First-principles data

Within GGA-PBE, Ca2ScVO6 [#87] is found to have a length of lattice vector a of 5.445 angstrom, a lattice parameter c of 7.897 angstrom, a theoretical density of 3.859 g cm⁻³, a mean nearest-neighbour distance of 2.016 angstrom, a minimum first-shell coordination distance d_min of O of 1.885 angstrom and a maximum first-shell bond length around oxygen of 2.085 angstrom.
Pb2HfTiO6 [#99] (+1.5% biaxial strain in the (100) plane, other dimensions held) was studied in AM05, where its calculated E_gap equals 2.34 eV.
CdAg [Pm-3m] was studied in GGA-PBEsol, where its volume per atom equals 18.1 Å3/atom. In experiments on it, the volume is 18.46 Å³/atom (diffraction).
Within r²SCAN, Au3Pb [#225] (remark: without LO-TO splitting) is found to have a highest Γ-point phonon frequency of 88 cm-1.
Within r²SCAN, a sheet of WSSe (+1.5% uniaxial strain along a shortest lattice vector, other dimensions held) (remark: doubtful) is found to have an EA of 3.43 eV.
GePbCSn [Pmm2] was studied in GGA-PBE, where its compression modulus equals 52 GPa.
NiCu7 [C2/m] was studied in DFT-LDA, where its lowest ω_opt(Γ) (< 0 if imaginary) equals 130.3 cm-1.
Within LAK, HfZrTiN3 [#156] (remark: doubtful: it includes the strain energy of another functional's geometry) is found to have an enthalpy of formation of -1.80 eV atom⁻¹.
MgZnO2 [#160] was studied in r²SCAN, where its calculated minimum direct band gap equals 2.131 eV. When MgZnO2 (alloy, P63mc) is measured, the band gap is 4.5 eV (film).
Within PET-OMAD-S (machine-learned potential), cubic barium zirconate [#221] (+2.4% uniaxial strain along [111], other dimensions held) is found to have a strain energy per atom of 6.591 meV/atom and an axial stress under uniaxial loading (tensile positive) of 5.887 GPa.
Ga2Al2SbAs3 [#115] was studied in SCAN, where its enthalpy of formation equals -0.37 eV atom⁻¹.
In2CuSn [#6] was studied in GGA-PBEsol, where its length of lattice vector a equals 3.166 angstrom, its b equals 3.166 angstrom, its lattice parameter c equals 8.604 angstrom, its theoretical density equals 7.931 g cm⁻³, its mean nearest-neighbour distance equals 2.906 angstrom and its β (conventional cell) equals 90.04 °.
Within GGA-PBEsol, Li2HgI4 [#111] is found to have a volume per atom of 35.6 Å3/atom.
Within PET-MAD-S 1.6 (machine-learned potential), Cd6S2Se3Te [#156] is found to have a volume per atom of 28.6 Å3/atom.
Within GGA-PBEsol, Ti2C [Fd-3m] (+0.8% biaxial strain in the (110) plane) is found to have an average DOS within approximately ±0.4 eV of the Fermi level of 0.524 states/eV per atom, a strain energy per atom of 1.576 meV/atom and a direction-averaged in-plane stress σip (positive for tension) of 2.533 GPa.
ZnIn2SnO6 [#187] (at 15 GPa) was studied in r²SCAN, where its length of lattice vector a equals 3.455 angstrom, its lattice parameter c equals 11.41 angstrom, its theoretical density equals 7.173 g cm⁻³, its mean nearest-neighbour distance equals 1.990 angstrom, its minimum first-shell coordination distance d_min of Zn equals 1.986 angstrom and its maximum first-shell bond length around zinc equals 1.995 angstrom.
Within HSE, YScSi2O7 [#5] (-1% uniaxial strain along [100]) is found to have a calculated E_gap of 6.74 eV.
Within DFT-LDA, Ga2SbF [#187] is found to have an enthalpy of formation of -0.63 eV atom⁻¹.
NbMo [#65] was studied in r²SCAN, where its average DOS within approximately ±0.2 eV of the Fermi level equals 0.620 states/eV per atom, its average electron speed at the Fermi level equals 7.674 10⁵ m/s and its energy relative to the Cmm2 phase equals -15.68 meV/atom.
Cu3Au-type Ni3Mn was studied in SevenNet-0 (machine-learned potential), where its compression modulus equals 181 GPa.
Zr2PdPtGeSi [#25] was studied in GGA-PBE, where its enthalpy of formation equals -0.90 eV atom⁻¹.
Within PET-OMAD-S (machine-learned potential), HfZrSiGe [#6] is found to have an enthalpy of formation of -0.89 eV atom⁻¹.
CdMgSeTe [#123] was studied in GGA-PBEsol, where its enthalpy of formation equals -0.66 eV atom⁻¹.
Within GGA-PBEsol, NiCuAl [#156] is found to have a theoretical density of 6.871 g cm⁻³, a mean nearest-neighbour distance of 2.458 angstrom, a length of lattice vector a of 2.644 angstrom, a lattice parameter c of 5.956 angstrom and a Ni-site bond length averaged over the 12 nearest neighbours of 2.558 angstrom.